Computed values

PBE gives tetragonal CoLaGe3 in #107 a magnetic moment of 0.00 μB/atom.

optB88-vdW predicts that cubic GaMnFe2 in #225 (remark: in its own antiferromagnetic order) has a magnetic moment of 0.00 μB/atom.

In the lab, SnTiCo2 (Fm-3m) shows a saturation moment per atom of 0.4875 μB (L2_1 full Heusler). r2SCAN gives full-Heusler SnTiCo2 a magnetic moment of 0.50 μB/atom.

rVV10 predicts that filled skutterudite Ru4LaP12 has a magnetic moment of 0.00 μB/atom.

In experiments on Zn2EuP2 (P-3m1), the saturation moment per atom is 1.4 μB (trigonal anti-La2O3 (CaAl2Si2) type, single crystal, in a saturating field, magnetisation versus field). HSE06+D3 predicts that trigonal Zn2EuP2 in #164 has a magnetic moment of 1.40 μB/atom.

AM05 predicts that orthorhombic Ru3Ba4O10 in #64 (remark: in its own antiferromagnetic order) has a magnetic moment of 0.00 μB/atom.

When MnRh2Ge (Fm-3m) is measured, the saturation moment per atom is 1.155 μB (saturation magnetisation). r2SCAN+D4 gives L21 MnRh2Ge a magnetic moment of 1.25 μB/atom.

PBEsol gives spessartine (Al2Mn3Si3O12) (remark: in its own antiferromagnetic order) a magnetic moment of 0.00 μB/atom.

BLYP gives orthorhombic BaNiF4 (barium nickel tetrafluoride) in #36 (remark: in its own antiferromagnetic order) a magnetic moment of 0.00 μB/atom.

LDA gives CeN in Fm-3m a magnetic moment of 0.00 μB/atom.

vdW-DF-cx gives cubic Laves phase Ru2La a magnetic moment of 0.00 μB/atom.

PBE0 gives monoclinic EuKGeS4 in #4 a magnetic moment of 0.86 μB/atom.

r2SCANh gives MnNb2O6 in Pbcn (remark: in its own antiferromagnetic order) a magnetic moment of 0.00 μB/atom.

In experiments on FeCo2Si (Fm-3m), the saturation moment per atom is 1.488 μB (full Heusler L21). r2SCAN+D4 gives full-Heusler FeCo2Si a magnetic moment of 1.50 μB/atom.

r2SCANh predicts that C15 Co2Ta in #227 has a magnetic moment of 1.11 μB/atom.

HSE06 predicts that trigonal TiBr2 (titanium(II) bromide) in #164 (remark: in its own antiferromagnetic order) has a magnetic moment of 0.00 μB/atom.

AM05 gives A15 vanadium-gallium a magnetic moment of 0.00 μB/atom.

PBE+D3 predicts that tetragonal CeB4 (cerium tetraboride) in #127 has a magnetic moment of 0.00 μB/atom.

r2SCAN+rVV10 predicts that orthorhombic CoB (cobalt monoboride) in #62 has a magnetic moment of 0.00 μB/atom.

HSE06+D3 gives B19 TiPd in Pmma (remark: in its own antiferromagnetic order) a magnetic moment of 0.00 μB/atom.

As measured, Ni13Nd3B2 (phase not stated) has a saturation moment per atom of 0.381 μB (4.2 K, at 9 T). vdW-DF2 gives hexagonal Ni13Nd3B2 in #191 (remark: 4f moments left out) a magnetic moment of 0.07 μB/atom.

HSEsol predicts that hexagonal Mn2Ta in #194 (remark: in its own antiferromagnetic order) has a magnetic moment of 0.00 μB/atom.

LAK gives orthorhombic bixbyite manganic oxide (remark: in its own antiferromagnetic order) a magnetic moment of 0.00 μB/atom.

PBEsol gives trigonal Nb2Mn4O9 in #165 (remark: in its own antiferromagnetic order) a magnetic moment of 0.00 μB/atom.

PBE+D3 gives 1T-iron diiodide (remark: D3 may have made this false; in its own antiferromagnetic order) a magnetic moment of 0.00 μB/atom.

revPBE gives tetragonal BaMn2As2 (barium manganese arsenide) in #139 (remark: in its own antiferromagnetic order) a magnetic moment of 0.00 μB/atom.

RPBE predicts that Ti5Si3 in P63/mcm has a magnetic moment of 0.00 μB/atom.

r2SCANh predicts that MnAl2O4 spinel in Fd-3m (remark: in its own antiferromagnetic order) has a magnetic moment of 0.00 μB/atom.

revPBE predicts that hexagonal Mn2Nb in #194 (remark: in its own antiferromagnetic order) has a magnetic moment of 0.00 μB/atom.

r2SCAN+U gives Ba2CuTeO6 in C2/m (remark: in its own antiferromagnetic order) a magnetic moment of 0.00 μB/atom.

r2SCAN predicts that fluorite terbium(IV) oxide (4f electrons treated as valence) (remark: in its own antiferromagnetic order) has a magnetic moment of 0.00 μB/atom.

rVV10 predicts that trigonal AgTlSe2 in #162 has a magnetic moment of 0.00 μB/atom.